Computed values

| formula | space group | case | theory | remark | result | experimental value |
|---|---|---|---|---|---|---|
| HfZrN | Cmmm, #65 | - | PBEsol | - | wavenumber of the lowest-lying optical phonon at the Brillouin zone centre (negative if imaginary) 29.19 cm-1 | - |
| InAl3P2As2 | Amm2, #38 | under uniaxial strain of +1.2% in the [100] direction | PBEsol | - | wavenumber of the lowest-lying optical phonon at the Brillouin zone centre (negative if imaginary) 51.28 cm-1; average κ_L at 300 K 22.52 W/(m K); mean κ_lat of the monoisotopic crystal at T = 300 K 22.56 W/(m K) | - |
| diplatinum silicide | I4/mmm, #139 | under uniaxial strain of -1% in the [001] direction | PBEsol | - | wavenumber of the lowest-lying optical phonon at the Brillouin zone centre (negative if imaginary) 143.0 cm-1; basal-plane resistivity due to electron-phonon scattering at 300 K 4.816 micro-ohm cm; c-axis resistivity due to electron-phonon scattering at 300 K 3.531 micro-ohm cm; electron-phonon coupling strength λ 0.273; electronic mean free path ℓ at 300 K 36.02 nm | Pt2Si (I4/mmm): resistivity 35.2 μΩ cm (film, 295 K, four-point probe) |
| Hf4PtPd | P4/mmm, #123 | +2.4% strain along the [001] axis, no transverse cell relaxation | PBEsol | - | wavenumber of the lowest-lying optical phonon at the Brillouin zone centre (negative if imaginary) 59.22 cm-1 | - |
| AuGaTe2 | P3m1, #156 | - | rVV10 | - | wavenumber of the lowest-lying optical phonon at the Brillouin zone centre (negative if imaginary) -28.51 cm-1 | - |
| PbSi3Ge4 | R3m, #160 | - | PBEsol | - | wavenumber of the lowest-lying optical phonon at the Brillouin zone centre (negative if imaginary) 30.97 cm-1 | - |
| Ge2Sn3 | R3m, #160 | biaxially strained by +3% in the (0001) plane | PBEsol | - | wavenumber of the lowest-lying optical phonon at the Brillouin zone centre (negative if imaginary) 28.35 cm-1 | - |
| Ge3In2S6 | R3m, #160 | - | rVV10 | - | wavenumber of the lowest-lying optical phonon at the Brillouin zone centre (negative if imaginary) 28.33 cm-1 | - |
| 1T-vanadium(IV) selenide | - | biaxially strained by -0.8% in the (0001) plane | r²SCAN+D3(BJ) | - | wavenumber of the lowest-lying optical phonon at the Brillouin zone centre (negative if imaginary) 129.5 cm-1 | - |
| zinc-blende ZnO | - | under uniaxial strain of +1.2% in the [001] direction | PBEsol | - | wavenumber of the lowest-lying optical phonon at the Brillouin zone centre (negative if imaginary) 380.8 cm-1 | - |
| Rb3BAs2 | C2/c | at 4.5 GPa | PBEsol | - | wavenumber of the lowest-lying optical phonon at the Brillouin zone centre (negative if imaginary) 42.02 cm-1 | - |
| SrCu2SiS4 | I-42m | +3.6% biaxial strain in the (001) plane, other dimensions held | r2SCAN | - | wavenumber of the lowest-lying optical phonon at the Brillouin zone centre (negative if imaginary) 21.15 cm-1; orientationally averaged electronic relative permittivity ε_r,∞ 6.093; zero-frequency electronic refractive index (directional average) 2.468 | - |
| Hg2SnGeP4 | I-4, #82 | - | PBEsol | - | wavenumber of the lowest-lying optical phonon at the Brillouin zone centre (negative if imaginary) 37.81 cm-1 | - |
| Ta4GeSn3 | Cmmm, #65 | - | PBEsol | - | wavenumber of the lowest-lying optical phonon at the Brillouin zone centre (negative if imaginary) -71.62 cm-1 | - |
| Nb2Mo4IrPt | Pm, #6 | - | PET-OMAD-S (machine-learned potential) | - | wavenumber of the lowest-lying optical phonon at the Brillouin zone centre (negative if imaginary) 87.21 cm-1 | - |
| Ba2MgIn3 | Cm, #8 | - | r2SCAN | - | wavenumber of the lowest-lying optical phonon at the Brillouin zone centre (negative if imaginary) 56.33 cm-1 | - |
| Ga7AlN5As3 | P3m1, #156 | - | r2SCAN | - | wavenumber of the lowest-lying optical phonon at the Brillouin zone centre (negative if imaginary) 59.58 cm-1 | - |
| WSnSSe3 | Pmn21 | - | r²SCAN+rVV10 | - | wavenumber of the lowest-lying optical phonon at the Brillouin zone centre (negative if imaginary) 24.97 cm-1 | - |
| K2NaIrH6 | Fm-3m | +0.8% biaxial strain in the (110) plane | r2SCAN | - | wavenumber of the lowest-lying optical phonon at the Brillouin zone centre (negative if imaginary) 121.9 cm-1; orientationally averaged electronic relative permittivity ε_r,∞ 3.211; zero-frequency electronic refractive index (directional average) 1.792 | - |
| brannerite-type CuV2O6 | C2/m | - | PBEsol | doubtful: the cells may differ in a second way, such as a distortion that only some of them made, so their differences needn't come from the stated change | wavenumber of the lowest-lying optical phonon at the Brillouin zone centre (negative if imaginary) 89.82 cm-1 | - |
| 2H-AuAlO2 | P63/mmc, #194 | - | PBEsol | - | wavenumber of the lowest-lying optical phonon at the Brillouin zone centre (negative if imaginary) 58.30 cm-1 | - |
| Hf2SnSb3 | P-4m2 | +1.5% biaxial strain in the (100) plane | r2SCAN | - | wavenumber of the lowest-lying optical phonon at the Brillouin zone centre (negative if imaginary) 52.18 cm-1 | - |
| CsNa2P | R-3m, #166 | - | PBEsol | - | wavenumber of the lowest-lying optical phonon at the Brillouin zone centre (negative if imaginary) 34.01 cm-1 | - |
| NaInZrSe3 | P21/m, #11 | - | PET-OMat-S (machine-learned potential) | - | wavenumber of the lowest-lying optical phonon at the Brillouin zone centre (negative if imaginary) 43.42 cm-1 | - |
| Bi2Te3-type In2Te3 | R-3m | -2.4% uniaxial strain along [0001] | rVV10 | - | wavenumber of the lowest-lying optical phonon at the Brillouin zone centre (negative if imaginary) 23.26 cm-1 | - |
| wurtzite indium mononitride | P63mc, #186 | under uniaxial strain of -2.4% in the [11-20] direction | r2SCAN | - | wavenumber of the lowest-lying optical phonon at the Brillouin zone centre (negative if imaginary) 83.37 cm-1 | - |
| Zn4HgSTe4 | R3m, #160 | - | MACE-MPA-0 (machine-learned potential) | - | wavenumber of the lowest-lying optical phonon at the Brillouin zone centre (negative if imaginary) 22.03 cm-1 | - |
| SiI4 | I-42m | - | PET-MAD-S 1.6+D3(BJ) (machine-learned potential) | - | wavenumber of the lowest-lying optical phonon at the Brillouin zone centre (negative if imaginary) 35.91 cm-1 | - |
| In5Al3Sb8 | R3m, #160 | - | PBEsol | - | wavenumber of the lowest-lying optical phonon at the Brillouin zone centre (negative if imaginary) 19.58 cm-1 | - |
| Lu2WMo | P4mm, #99 | - | PBEsol | - | wavenumber of the lowest-lying optical phonon at the Brillouin zone centre (negative if imaginary) 67.59 cm-1; basal-plane resistivity due to electron-phonon scattering at 300 K 20.54 micro-ohm cm; c-axis resistivity due to electron-phonon scattering at 300 K 31.38 micro-ohm cm; electron-phonon coupling strength λ 0.405; electronic mean free path ℓ at 300 K 5.489 nm | - |
| Hf4S2Se5Te | P3m1, #156 | - | r²SCAN+D3(BJ) | - | wavenumber of the lowest-lying optical phonon at the Brillouin zone centre (negative if imaginary) 14.19 cm-1 | - |
| Nb6MoSn | Pm-3 | - | PBEsol | - | wavenumber of the lowest-lying optical phonon at the Brillouin zone centre (negative if imaginary) 115.5 cm-1; electron-phonon coupling strength λ 0.462; electronic mean free path ℓ at 300 K 3.413 nm | - |